Calculated properties

Calculations on a (010)-oriented monoclinic AlGa₃As₂P₂ surface in Cm (5.9 Å film) with PBEsol yield an electron affinity of 5.0 eV.

With PBE+D3(BJ), we obtain for Fe substituting for Mo (next to 6 S) in Mo2S3Se in R3m (1 in 8) a substitution energy of 2.8 eV.

In experiments on unstrained MoSe2 (P63/mmc), the band gap is 1.2 eV (single crystal, optical absorption). With rev-vdW-DF2, we obtain for 2H-MoSe2 in P63/mmc (under +3.6% of biaxial strain in the (0001) plane) a calculated widest gap near the Fermi level of 0.649 eV and a calculated gap between filled and empty levels of 0.649 eV.

Calculations on the (10-10) surface of MgCo2 in P63/mmc (4.1 Å film) with EAM (force field) yield a surface energy of 1.1 J/m².

Calculations on monoclinic ordered Sb₂Se₁.₅Te₁.₅ in P2/m with PBE+D3(BJ) yield a lattice constant a of 7.184 Å, a lattice constant b of 4.151 Å, a lattice constant c of 9.946 Å, a density of 6.368 g/cm³, a mean distance to the nearest neighbour of 2.900 Å and a β of the conventional cell of 103.3 °.

Calculations on a (112̄0)-oriented rhombohedral rubidium hexafluoroarsenate surface in R3̄ (3.9 Å film) with PBE yield an electron affinity of 3.8 eV.

Calculations on Sn4S5Te2Se in Pm with r2SCAN+rVV10 yield a density of states within about 0.4 eV of the Fermi level of 0.151 states/eV per atom.

Measurements on Cs2SnCl6 (Fm-3m) find a volume of 30.78 Å³/atom (diffraction). With MACE-MPA-0 (machine-learned potential), we obtain for vacancy-ordered double perovskite cesium hexachlorostannate in Fm3̄m a volume of 35 Å³ per atom.

Calculations on Ta2Si in Ibam (under -1% of biaxial strain in the (100) plane) with MS2 yield a density of states within about 0.4 eV of the Fermi level of 0.558 states/eV per atom.

With HSE06@PBE, we obtain for a (010)-oriented monoclinic AlGa₂InP₄ surface in Cm (3.9 Å film) an ionization energy of 6.2 eV.

With PBE+D3, we obtain for a (112̄0)-oriented trigonal ordered ZnSe₀.₅Te₀.₅ surface in P3m1 (8.3 Å film) (remark: doubtful: it includes the strain energy of another functional's geometry) a surface energy of 0.4 J/m².

With PBE, we obtain for Zn substituting for Al in YAlO3 in R-3c (1 in 8) a substitution energy of 6.4 eV.

Calculations on the (101) surface of Ti4NbRu5 in P4/m (5.6 Å film) with PBEsol yield a mean distance to the nearest neighbour of 2.475 Å, a distance between the film's outermost nuclei of 4.642 Å and a shortest distance between two atoms of 2.417 Å.

Calculations on a (001)-oriented face-centered cubic ytterbium surface (10.7 Å film) with r²SCAN yield a surface energy of 0.5 J/m².

With PBE, we obtain for a (110)-oriented rock-salt cesium chloride surface in Fm3̄m (14.6 Å film) an electron affinity of 1.2 eV.

Calculations on cubic Si₄Ge₃C in P4̄3m with LDA yield a density of states within about 0.4 eV of the Fermi level of 0.106 states/eV per atom and an energy of mixing from SiGe and SiC in the F-43m structure of 264.0 meV/atom.